Task: estimate the Stillinger-Weber (force field) result for tetragonal Hg2SSe (P-4m2).
Answer: V/N 26.6 Å³/atom

Task: estimate the PET-MAD-S 1.6 (machine-learned potential) result for InAlAsSb (Pmm2) (+2.4% biaxial strain in the (001) plane).
Answer: V/N 29.3 Å³/atom

Task: estimate the PET-MAD-S 1.6+D3(BJ) (machine-learned potential) result for trigonal TiZrS4 (P3m1) (+0.75% uniaxial strain along [11-20]).
Answer: V/N 21.3 Å³/atom

Q: What does DFT (PBEsol) give for hexagonal La2SnN2S2 (P-6m2)?
A: The V/N is 20.0 Å³/atom.

Experimentally, TaO2 (I41/a) has a volume of 11.31 Å³/atom (diffraction).
Q: What does DFT (PBE) give for rutile-type tantalum dioxide?
A: The V/N is 12.0 Å³/atom.

Q: What does SevenNet-0 (machine-learned potential) give for rhombohedral Co3NiCu (R3m) (+1.6% uniaxial strain along [0001])?
A: The V/N is 11.2 Å³/atom.

Experimentally, AgInTe2 (I-42d) has a volume of 33.02 Å³/atom (diffraction).
Task: estimate the r2SCAN meta-GGA result for AgInTe2 (I-42d).
Answer: V/N 34.0 Å³/atom

Task: estimate the SevenNet-l3i5 (machine-learned potential) result for Ru8GeSi7 (R3).
Answer: V/N 13.5 Å³/atom

Task: estimate the PBE+D3(BJ) result for trigonal Be2BiCl (P3m1).
Answer: V/N 20.3 Å³/atom

Task: estimate the PBE+D3 result for CdSnO3 (Pnma).
Answer: V/N 12.7 Å³/atom

Task: estimate the MACE-MPA-0 (machine-learned potential) result for orthorhombic BaSrZr2O6 (Amm2) (-3% biaxial strain in the (100) plane).
Answer: V/N 14.5 Å³/atom

Task: estimate the rigid-ion Morse (force field) result for tetragonal Sn2GeSiO8 (I-4).
Answer: V/N 10.5 Å³/atom

Q: What does PET-OMat-S (machine-learned potential) give for tetragonal Al2Ir (P4/mmm)?
A: The V/N is 17.3 Å³/atom.

Measurements on AlN (P63mc) find a volume of 10.43 Å³/atom (diffraction).
Task: estimate the r2SCAN meta-GGA result for wurtzite aluminum nitride (P63mc).
Answer: V/N 10.4 Å³/atom

Experiment gives LiF (Fm-3m) a volume of 8.17 Å³/atom (diffraction).
Task: estimate the r²SCAN+D3(BJ) result for tetragonal lithium fluoride (I4/mmm).
Answer: V/N 9.6 Å³/atom

Q: What does PET-OMAD-S (machine-learned potential) give for trigonal CdZnS2 (P3m1)?
A: The V/N is 21.9 Å³/atom.

Q: What does PET-OMat-S (machine-learned potential) give for monoclinic Sc2YAlN4 (Cm)?
A: The V/N is 11.7 Å³/atom.

Task: estimate the DFT (PBE) result for monoclinic ScGa2BN4 (Pm).
Answer: V/N 10.9 Å³/atom

Task: estimate the DFT (PBEsol) result for trigonal HfZrNbN3 (P3m1).
Answer: V/N 11.2 Å³/atom

Q: What does PBE+D3(BJ) give for monoclinic TaPtSe4 (P2/m)?
A: The V/N is 21.7 Å³/atom.

Measurements on unstrained ScTe (P63/mmc) find a volume of 24.71 Å³/atom (293 K, diffraction).
Q: What does r2SCAN meta-GGA give for hexagonal scandium monotelluride (P63/mmc) (+2% uniaxial strain along [0001])?
A: The V/N is 25.6 Å³/atom.

Task: estimate the r2SCAN meta-GGA result for cubic In3Bi (Fm-3m).
Answer: V/N 28.7 Å³/atom

In the lab, unstrained TiO2 (P42/mnm) shows a volume of 10.40 Å³/atom (diffraction).
Task: estimate the Buckingham (force field) result for cubic titania (Fd-3m) (-2.4% biaxial strain in the (001) plane).
Answer: V/N 25.3 Å³/atom

Task: estimate the rVV10 result for W3MoSe8 (Imm2) (-1.5% uniaxial strain along [001]).
Answer: V/N 21.2 Å³/atom

Task: estimate the DFT (PBE) result for Sr3TiMoO7 (I4mm) (+1% biaxial strain in the (100) plane).
Answer: V/N 13.6 Å³/atom

Task: estimate the DFT (PBEsol) result for β-diniobium nitride (P-31m).
Answer: V/N 13.2 Å³/atom

Experimentally, LaAlO3 (R-3c) has a volume of 11.05 Å³/atom (diffraction).
Task: estimate the MACE-MPA-0+D3(BJ) (machine-learned potential) result for rhombohedral LAO.
Answer: V/N 10.9 Å³/atom

Task: estimate the SevenNet-l3i5 (machine-learned potential) result for tetragonal NbW (I41/amd) (-1% biaxial strain in the (110) plane).
Answer: V/N 16.9 Å³/atom

Q: What does GFN1-xTB (tight binding) give for InAl2As3 (P3m1) (-1% biaxial strain in the (0001) plane)?
A: The V/N is 22.9 Å³/atom.

Experimentally, unstrained NiFe (P4/mmm) has a volume of 11.49 Å³/atom (diffraction).
Q: What does EAM (force field) give for tetrataenite (NiFe) (-0.5% uniaxial strain along [100])?
A: The V/N is 10.3 Å³/atom.

Q: What does PBE+U give for rhombohedral Mn7ZnO12 (R-3)?
A: The V/N is 10.4 Å³/atom.

As measured, Sr2CuO2Br (R-3m) has a volume of 22.21 Å³/atom (diffraction).
Task: estimate the PBE+U result for Sr2CuO2Br (R-3m).
Answer: V/N 22.7 Å³/atom